orthorhombic Co$_{2}$Al$_{2}$SnSi (space group Imma)
functional: DFT (PBEsol)
lowest Γ-point phonon frequency excluding acoustic modes (imaginary reported as negative): 101.9 cm^-1

monoclinic Ba$_{2}$Ti$_{3}$O$_{8}$ (space group C2/m)
functional: DFT (PBEsol)
remark: doubtful
average electron effective mass: 2.36 m0

orthorhombic InZnRhO$_{4}$ (space group Imma)
functional: MACE-MPA-0 (machine-learned potential)
Debye temperature (elastic): 393.2 K

monoclinic Al$_{3}$GaP$_{2}$Sb$_{2}$ (space group Pm)
functional: HSE06 hybrid DFT
formation energy: -0.4 eV/atom

tetragonal ordered Ge$_{0.25}$Si$_{0.75}$O$_{2}$ (space group P$\bar{4}$)
functional: r2SCAN meta-GGA
cell volume per atom: 15 Å³/atom

VSb2 (space group I4/mcm)
functional: DFT (PBEsol)
lowest Γ-point phonon frequency excluding acoustic modes (imaginary reported as negative): 107.8 cm^-1

Ta2Mo4CrWN4 (space group I4mm)
functional: DFT (PBEsol)
cell volume per atom: 12 Å³/atom

tetragonal MgCo (space group P4/mmm)
functional: HSEsol
computed bandgap: 0.0 eV

tetragonal Pb$_{2}$GeSSe$_{2}$ (space group I4mm)
functional: MACE-MPA-0 (machine-learned potential)
formation energy: -0.4 eV/atom

orthorhombic Ag$_{4}$ZnCuAl$_{2}$ (space group Cmmm)
functional: DFT (PBEsol)
bulk modulus B: 122 GPa

Ni2PtAg3Bi6 (space group R-3), +1% biaxial strain in the (0001) plane, other dimensions held
functional: r2SCAN meta-GGA
mean nearest-neighbour distance: 2.780 Å
shortest Pt–neighbor distance in the first coordination shell: 2.853 Å
d$_{max}$ from Pt to its first coordination shell: 2.864 Å

trigonal RbMgScCl$_{6}$ (space group P312)
functional: r2SCAN meta-GGA
lowest Γ-point phonon frequency excluding acoustic modes (imaginary reported as negative): 60.80 cm^-1
one-third of the trace of the high-frequency dielectric tensor: 2.561
orientationally averaged refractive index in the long-wavelength limit: 1.600
birefringence (n$_{e}$ − n$_{o}$): -0.088

tetragonal Hf$_{2}$Zr$_{2}$O (space group P4/mmm)
functional: DFT-LDA
remark: doubtful: it includes the strain energy of another functional's geometry
formation energy: -1.2 eV/atom

Nb2Ti2GeSi (space group P4mm)
functional: r2SCAN+SOC
N(E) within ~0.2 eV of E$_{F}$: 0.590 states/eV per atom

rhombohedral CaNiLiGa (space group R3m)
functional: HSE06 hybrid DFT
bulk modulus B: 47 GPa

MgBi2O6 (space group P42/mnm), -0.5% biaxial strain in the (001) plane
functional: r2SCAN meta-GGA
remark: doubtful: the gap is so narrow that the bands may be crossed or inverted
computed bandgap: 0.1 eV
experiment: unstrained MgBi2O6 (P42/mnm): optical gap = 1.61 eV (diffuse reflectance)

greenockite (CdS), +0.5% biaxial strain in the (11-20) plane
functional: MACE-MPA-0 (machine-learned potential)
strain energy per atom: 0.286 meV per atom
mean in-plane stress (negative in compression): 0.356 GPa

AlScZr2 (space group Pmm2)
functional: SCAN
N(E) within ~0.2 eV of E$_{F}$: 1.198 states/eV per atom
avg. Fermi velocity v$_{F}$: 2.322 10⁵ m/s

orthorhombic In$_{4}$N$_{2}$AsSb (space group Pmm2)
functional: DFT-LDA
N(E) within ~0.2 eV of E$_{F}$: 0.221 states/eV per atom

Ba3Mg2Cu2As4 (space group P-3m1)
functional: vdW-DF3-opt1
formation energy: -0.9 eV/atom

tetragonal MnPt$_{8}$ (space group I4/mmm)
functional: r2SCAN+rVV10
formation energy: -0.3 eV/atom

tetragonal AcZn$_{2}$PN$_{4}$ (space group I$\bar{4}$2m), +2.25% biaxial strain in the (100) plane
functional: DFT (PBEsol)
static dielectric constant κ: 18

cubic CdO (space group Fm$\bar{3}$m)
functional: MS2
cell volume per atom: 13 Å³/atom
experiment: volume = 12.94 Å³/atom (diffraction)

tetragonal MgCdHg$_{2}$Se$_{4}$ (space group I$\bar{4}$2m)
functional: DFT-LDA
cell volume per atom: 27 Å³/atom

rhombohedral BaPbTe$_{2}$ (space group R$\bar{3}$m)
functional: rMS-RPBEl
remark: doubtful
m$_{h}$* (harmonic average over directions): 0.447 m0

orthorhombic BaScLiSSe$_{2}$ (space group Cmcm), +2% biaxial strain in the (100) plane, other dimensions held
functional: DFT (PBEsol)
remark: without LO-TO splitting
top zone-centre optical mode: 433 cm^-1

monoclinic ordered ZrTe$_{0.75}$Se$_{1.25}$ (space group Cm)
functional: HSE06+D3(BJ)
remark: doubtful: it includes the strain energy of another functional's geometry
enthalpy of mixing ΔH$_{mix}$ from the P$\bar{3}$m1 end members ZrTe$_{2}$ and ZrSe$_{2}$: 14.04 meV per atom

tetragonal Au$_{2}$AgPd$_{2}$Sn (space group P$\bar{4}$m2)
functional: PET-OMat-S (machine-learned potential)
remark: without LO-TO splitting
top zone-centre optical mode: 176 cm^-1

tetragonal CuAl$_{2}$SbSe$_{2}$ (space group I$\bar{4}$m2)
functional: DFT (PBEsol)
remark: without LO-TO splitting
top zone-centre optical mode: 372 cm^-1

orthorhombic AgCNS, -3% biaxial strain in the (001) plane
functional: DFT (PBEsol)
remark: without LO-TO splitting
top zone-centre optical mode: 2141 cm^-1
experiment: unstrained AgCNS (C2/c): highest zone-centre phonon = 2150 cm⁻¹ (powder, Raman)

cubic Rb$_{2}$NaZnF$_{6}$ (space group Fm$\bar{3}$m)
functional: PET-MAD-S 1.6 (machine-learned potential)
cell volume per atom: 15 Å³/atom

monoclinic Ag$_{4}$Cd$_{2}$Si$_{2}$SeS$_{7}$ (space group Pm)
functional: PET-OMat-S (machine-learned potential)
transverse acoustic velocity v$_{T}$ in polycrystalline form: 1.909 km/s
Debye temperature (elastic): 224.3 K